We ran sX-LDA on RuAlCl6 (R-3m) (+2% uniaxial strain along [0001]) (remark: not the ground state) and found that its max. atomic spin moment m_s is 0.987 μ_B. When AuSn₂ (C2/c) is calculated with HSE03, the calculated band gap is 0.00 eV. In experiments on AuSn2 (Pbca), the band gap is 0 eV (a metal, no gap). When CsF₆HfLi (P312) is calculated with DFT-r2SCAN, the wavenumber of the lowest-lying optical phonon at the Brillouin zone centre (negative if imaginary) is 45.95 cm^-1, the mean clamped-ion dielectric constant is 1.972, the mean long-wavelength refractive index is 1.404 and the optical birefringence (extraordinary minus ordinary) is 0.000. When AsIn₆N₂P₂Sb (P1) is calculated with r²SCAN-L, the mean density of states in a window of roughly ±0.4 eV centred on E_F is 0.068 states/eV per atom. We ran DFT-HSE06 on AgCuRhTa (F-43m) (remark: without LO-TO splitting) and found that its highest-frequency Γ mode without LO–TO splitting is 186 cm^-1. We ran DD-r²SCANH on Al₂O₃ (Cmc2₁) (+3% biaxial (001) strain at constant perpendicular cell length) and found that its calculated band gap is 8.06 eV. In the lab, unstrained Al2O3 (R-3c) shows a band gap of 8.8 eV. When Ag₂Ba₂In (Immm) is calculated with r²SCAN+SOC, the mean density of states in a window of roughly ±0.2 eV centred on E_F is 0.652 states/eV per atom. When Ge11Si5 (P3m1) is calculated with PET-MAD-S 1.6 (machine-learned potential), the atomic volume is 22.0 Å3/atom. We ran rVV10 on PtTe (R-3m) (-0.8% biaxial strain in the (0001) plane) and found that its atomic volume is 24.3 Å3/atom. Experiment gives unstrained PtTe (R-3m) a volume of 22.65 Å³/atom (diffraction). We ran DFT-PBEsol on AgNaSe (Cmme) and found that its static relative permittivity is 7.2. When CuHf₄Zr (P4/mmm) is calculated with DFT-HSE06, the mean density of states in a window of roughly ±0.2 eV centred on E_F is 0.799 states/eV per atom. When Ba₅Se₄SrTe₂ (C2/m) is calculated with SevenNet-l3i5 (machine-learned potential), the atomic volume is 38.4 Å3/atom.